When rhombohedral Sc3GaAl4N8 (space group R-3m) is calculated with PBE, the cell volume per atom is 10 Å^3/atom. We ran PBEsol on monoclinic W2Mo3 (space group C2/m) and found that its cell volume per atom is 15 Å^3/atom. We ran PBEsol on monoclinic Al2AsN (space group Cm) and found that its cell volume per atom is 16 Å^3/atom. When monoclinic SnPbSi4Ge6 (space group Cm) is calculated with SevenNet-0 (machine-learned potential), the cell volume per atom is 25 Å^3/atom. When trigonal TiCoGe (space group P31m) is calculated with SevenNet-0 (machine-learned potential), the cell volume per atom is 14 Å^3/atom. When TiMoC (space group P3m1) is calculated with PBE, the cell volume per atom is 13 Å^3/atom. We ran PET-OMat-S (machine-learned potential) on hexagonal SrMg3 (space group P63/mmc) and found that its cell volume per atom is 30 Å^3/atom. When monoclinic CoAgAs4 (space group P21/c) is calculated with PBEsol, the cell volume per atom is 18 Å^3/atom. When NaNbS3 (space group R3m) is calculated with PBE, the cell volume per atom is 24 Å^3/atom. When rhombohedral GeSb2Te4 (space group R3m) is calculated with LDA, the cell volume per atom is 30 Å^3/atom. When orthorhombic Ga3Al2P3As2 (space group Imm2) is calculated with PBEsol, the cell volume per atom is 21 Å^3/atom. When scheelite-type CaZnF4 is calculated with LDA, the cell volume per atom is 12 Å^3/atom. Experimentally, it has a volume of 13.00 Å³/atom (diffraction). When hexagonal Mg7Zn (space group P-6m2) is calculated with r2SCAN, the cell volume per atom is 21 Å^3/atom. We ran MACE-MPA-0 (machine-learned potential) on hexagonal NbSiC2 (space group P63mc) and found that its cell volume per atom is 13 Å^3/atom. When tetragonal Hf4CN2 (space group I4/mmm) is calculated with PET-OMat-S (machine-learned potential), the cell volume per atom is 14 Å^3/atom. When In2O3 (space group C2/m) is calculated with CHGNet 0.3.0 (machine-learned potential), the cell volume per atom is 14 Å^3/atom. Measurements on In2O3 (R-3c) find a volume of 12.61 Å³/atom (diffraction).